Calculated properties

Within DFT-HSE06, Ru2CoPt4Ag intermetallic (P4/mmm, no. 123) (remark: doubtful; without LO-TO splitting) is found to have a maximum zone-center phonon frequency (no LO-TO splitting) of 226 1/cm.

Lu2O (P-3m1) was studied in SevenNet-l3i5 (machine-learned potential), where its lowest zone-center optical phonon frequency (negative if imaginary) equals 62.37 1/cm.

Within DFT-r2SCAN, barium strontium zirconium sulfide (BaSrZrS4) (P21/m, no. 11) is found to have a harmonic mean of the directional hole effective masses of 1.418 m0.

As measured, C32H22Br2O2 (P-1) has a volume of 10.48 Å³/atom (153 K, diffraction). Within r2SCAN+D3(BJ), C32H22Br2O2 (P-1) is found to have an atomic volume of 10.2 Å^3/atom.

Within HISS, Cr3Nb7 intermetallic (C2/m, no. 12) is found to have an electronic density of states near the Fermi level (within about 0.2 eV) of 0.827 states/eV per atom.

Within HSE12, Hg2PoTe (P4/mmm) (+2% uniaxial strain along [110]) is found to have an atomic volume of 29.4 Å^3/atom.

Within SevenNet-l3i5 (machine-learned potential), IrAu7 (Fm-3m) is found to have a lowest zone-center optical phonon frequency (negative if imaginary) of 51.76 1/cm.

Zr4Au4AlGa3 intermetallic (P-43m, no. 215) (+2% [001] uniaxial strain) was studied in LDA+SOC, where its calculated smallest valence-to-conduction band gap at the same k-point equals 0.375 eV.

Co3Pt5 intermetallic (P4/mmm, no. 123) was studied in MACE-MPA-0 (machine-learned potential) (remark: without LO-TO splitting), where its maximum zone-center phonon frequency (no LO-TO splitting) equals 222 1/cm.

Within DFT-r2SCAN, Co8NiAg intermetallic (P3m1, no. 156) is found to have a calculated band gap Eg of 0.00 eV.

ordered Ta0.5Nb0.5Mo (Pmmm, no. 47) ((010)-plane biaxial strain: -1%) was studied in DFT-r2SCAN, where its longest Nb–neighbour distance in the first coordination sphere equals 2.794 angstrom and its εzz (z normal to the (010) plane) equals 1.053 %.

Within PET-MAD-S 1.6 (machine-learned potential), Rb2Pb2PAs (P3m1) is found to have an elastic constant C44 of 16.32 GPa, a νH of 0.254, a polycrystalline longitudinal sound velocity of 2.757 km s⁻¹, a transverse sound velocity vt of the polycrystalline aggregate of 1.583 km s⁻¹ and a Debye temperature from elastic constants of 160.9 K.

Within BEEF-vdW, Ru3Zr3Si2Ge (P-62c, no. 190) (remark: doubtful: it includes the strain energy of another functional's geometry) is found to have an enthalpy of formation of -0.89 eV per atom.

InHgTeI (P3m1, no. 156) was studied in SCAN, where its conduction-band effective mass equals 0.14 m0.

CS2 (P42/mnm, no. 136) was studied in DFT-r2SCAN, where its calculated band gap Eg equals 3.17 eV.

Within HSE06+D3(BJ), 1T-TaS2 (P-3m1) (-2% uniaxial strain along [11-20]) is found to have a calculated band gap Eg of 0.00 eV.